vdW-DF2 gives LuNiSi3 in Cmmm, No. 65 a formation energy per atom of -0.36 eV per atom. hybrid DFT (HSE06) predicts that Mg3Al2Si3O12 in Ia-3d, No. 230 has an elastic modulus C33 of 295 GPa, an elastic modulus C44 of 88.8 GPa and an elastic modulus C66 of 88.8 GPa. In the lab, it shows a C44 of 91.6 GPa (garnet, Brillouin scattering). r2SCANh gives MoSi2-type OsAl2 a length of lattice vector a of 3.148 Å and a c lattice constant of 8.299 Å. Experiment gives it a = 3.162, c = 8.302 Å (MoSi2 type). DD-r2SCANH with spin-orbit coupling predicts that Tl2Hg3S4 in C2/c, No. 15 (at the r2SCAN+rVV10 geometry) has a computed minimum direct band gap of 2.46 eV. DFT (PBE) gives Lu5Ge3 in P63/mcm, No. 193 an average volume per atom of 23.1 A^3/atom. rev-vdW-DF2 predicts that γ′-Ni3Al has a P-wave velocity of 6.39 km s⁻¹, a v_T of 3.44 km s⁻¹ and a θ_D of 503 K. Experiment gives it a Debye temperature of 462 K (from elastic constants, from measured elastic moduli). vdW-DF3-opt2 predicts that NaCl-type ThC has a length of lattice vector a of 5.326 Å. Measurements on it find a = 5.346 Å (fcc). revPBE predicts that Cu3SbSe4 in I-42m, No. 121 has a formation energy per atom of -0.15 eV per atom. When Cu3SbSe4 (I-42m) is measured, the formation enthalpy is -178 kJ/mol (at 298 K, by electromotive force measurements). DFT (PBE) predicts that Ag2In2GeSe6 in Cc has a formation energy per atom of -0.36 eV per atom. r2SCAN+rVV10 gives corundum-type Mg4Ta2O9 in P-3c1, No. 165 a length of lattice vector a of 5.143 Å and a c lattice constant of 13.985 Å. When it is measured, a = 5.17, c = 14.143 Å (Nb2Mn4O9 type). vdW-DF2 predicts that A15 Ti3Ir has a formation energy per atom of -0.58 eV per atom. DFT (PBEsol) predicts that Ag6Mo10O33 in P-1, No. 2 (remark: it relaxed far from the starting structure) has a static relative permittivity of 15.5. In the lab, Ag6Mo10O33 (P-1) shows a static permittivity of 14 (ceramic, microwave, sintered at 500 C). DFT (PBEsol) gives YAl2 in Fd-3m, No. 227 a shear modulus (isotropic average) of 64.9 GPa, an isotropic modulus of elasticity E of 155 GPa, an isotropic Poisson's ratio of 0.195, an elastic modulus C11 of 182 GPa, an elastic modulus C12 of 35.8 GPa and an elastic modulus C13 of 35.8 GPa. Measurements on it find a C11 of 171 GPa. DFT (r2SCAN) gives spinel CdFe2O4 in Fd-3m a formation energy per atom of -1.51 eV per atom. Experimentally, CdFe2O4 (Fd-3m) has a formation enthalpy of -1069.8 kJ/mol. HSE06+D3 gives RbH2PO4 in I-42d a formation energy per atom of -1.96 eV per atom. Experiment gives it a formation enthalpy of -1562.9 kJ/mol, or -2.0248 eV/atom (298 K). DFT (PBEsol) predicts that SmScO3 in Pnma has a length of lattice vector a of 5.744 Å and a c lattice constant of 5.484 Å. In the lab, it shows a = 5.759, b = 7.963, c = 5.528 Å (orthorhombic perovskite, Pnma setting, powder X-ray diffraction, on the paper's own axes).